{"compound": "Al4InP4Sb", "space_group": "R3m", "method": "r2SCAN-L", "effective mass of electrons [m0]": 0.37}
{"compound": "CdI2-type hafnium(IV) selenide", "method": "rev-vdW-DF2", "compression modulus [GPa]": 35}
{"compound": "RbSeO2F", "space_group": "P21/m", "system": "biaxially strained by +1.6% in the (001) plane", "method": "HSE06+BSE", "ground-state direct-exciton binding energy [eV]": 2.788, "photon energy of the first optically allowed exciton resonance [eV]": 2.491}
{"compound": "Zn3Hg2STe4", "space_group": "R3m", "method": "AM05", "remark": "doubtful: it includes the strain energy of another functional's geometry", "formation energy from the elements [eV atom⁻¹]": -0.26}
{"compound": "Hf4ZrIr5", "space_group": "P4/mmm", "method": "PET-OMat-S (machine-learned potential)", "cell volume per atom [Å3/atom]": 17.6}
{"compound": "NiRhSi3Ge", "space_group": "P2/m", "method": "DFT-LDA", "remark": "doubtful: it includes the strain energy of another functional's geometry", "formation energy from the elements [eV atom⁻¹]": -0.40}
{"compound": "silver aluminium telluride", "space_group": "Cm", "method": "WC", "density of electronic states g(E) within roughly 0.4 eV on either side of the Fermi level [states/eV per atom]": 0.184}
{"compound": "cuprous hexafluoroantimonate", "space_group": "Fm-3m", "method": "hybrid DFT (HSE06)", "remark": "doubtful", "calculated band gap Eg [eV]": 0.32}
{"compound": "PbSiGe2", "space_group": "Pmm2", "system": "-1.5% biaxial strain in the (001) plane", "method": "DFT (PBEsol)", "cell volume per atom [Å3/atom]": 25.6}
{"compound": "AlGa2NAs2", "space_group": "P-3m1", "method": "r2SCAN+D3(BJ)", "density of electronic states g(E) within roughly 0.2 eV on either side of the Fermi level [states/eV per atom]": 0.305}
{"compound": "CuCoO4", "space_group": "I41md", "system": "16 GPa", "method": "DFT (PBEsol)", "unit cell dimension a [Å]": 5.912, "c lattice constant [Å]": 5.768, "density ρ [g/cm3]": 6.144, "average nearest-neighbor distance ⟨dNN⟩ [Å]": 1.798, "shortest Cu nearest-neighbour distance [Å]": 1.815, "largest Cu–ligand distance in the first coordination shell [Å]": 1.905}
{"compound": "Ga2ScN3", "space_group": "Amm2", "system": "in the unit cell of ScAl2N3", "method": "hybrid DFT (HSE06)", "calculated band gap Eg [eV]": 2.54}
{"compound": "PbF4", "space_group": "C2/c", "method": "r2SCAN+D3(BJ)", "remark": "doubtful: two programs disagree under rev-vdW-DF2", "cell volume per atom [Å3/atom]": 12.2, "experiment": "PbF4 (I4/mmm): volume 14.48 Å³/atom (diffraction)"}
{"compound": "hexagonal tungsten monocarbide", "system": "biaxially strained by -0.75% in the (11-20) plane", "method": "DFT-LDA", "density of electronic states g(E) within roughly 0.2 eV on either side of the Fermi level [states/eV per atom]": 0.150, "average vF [10⁵ m/s]": 5.568, "energy relative to the unstrained structure [meV/atom]": 3.285, "avg. in-plane stress (+ = tension) [GPa]": -7.056}
{"compound": "CoFe3", "space_group": "Immm", "method": "MACE-MPA-0 (machine-learned potential)", "compression modulus [GPa]": 215}
{"compound": "NiPt2Co3Pd2", "space_group": "I-4m2", "system": "biaxially strained by +1.5% in the (100) plane", "method": "DFT (PBEsol)", "net spin moment [μ_B/atom]": 0.98}
{"compound": "Li4Rb3KTe4", "space_group": "I4mm", "system": "biaxially strained by -1.5% in the (001) plane", "method": "DFT (r2SCAN)", "cell volume per atom [Å3/atom]": 31.5}
{"compound": "HfNi4Si3", "space_group": "Cmm2", "method": "DFT (PBEsol)", "elastic-constant Debye temperature TD [K]": 304.5}
{"compound": "AlLaS3", "space_group": "R-3c", "system": "uniaxially strained by -1.5% along [1-100]", "method": "hybrid DFT (HSE06)", "cell volume per atom [Å3/atom]": 20.3}
{"compound": "RbKCuAs", "space_group": "P21/m", "method": "hybrid DFT (HSE06)", "unit cell dimension a [Å]": 6.211, "unit-cell edge length b [Å]": 6.030, "c lattice constant [Å]": 6.699, "density ρ [g/cm3]": 3.645, "average nearest-neighbor distance ⟨dNN⟩ [Å]": 2.904, "β (conventional cell) [°]": 107.2}
{"compound": "Al3B5N5As3", "space_group": "P3m1", "method": "DFT-LDA", "density of electronic states g(E) within roughly 0.4 eV on either side of the Fermi level [states/eV per atom]": 0.285}
{"compound": "Ba4Ti3Se10", "space_group": "I4/mmm", "method": "DFT (r2SCAN)", "density of electronic states g(E) within roughly 0.4 eV on either side of the Fermi level [states/eV per atom]": 0.235}
{"compound": "Co4TaSi5", "space_group": "P4/mmm", "system": "in the unit cell of TaCo4Al5", "method": "DFT (PBEsol)", "density of electronic states g(E) within roughly 0.2 eV on either side of the Fermi level [states/eV per atom]": 0.740, "spin polarisation near the Fermi level [%]": -37.99, "largest atomic spin magnetic moment [Bohr magnetons]": 0.658}
{"compound": "Al5FeHf", "space_group": "P4/mmm", "system": "biaxially strained by -1.2% in the (110) plane", "method": "DFT (r2SCAN)", "strain perpendicular to the (110) plane [%]": 0.835}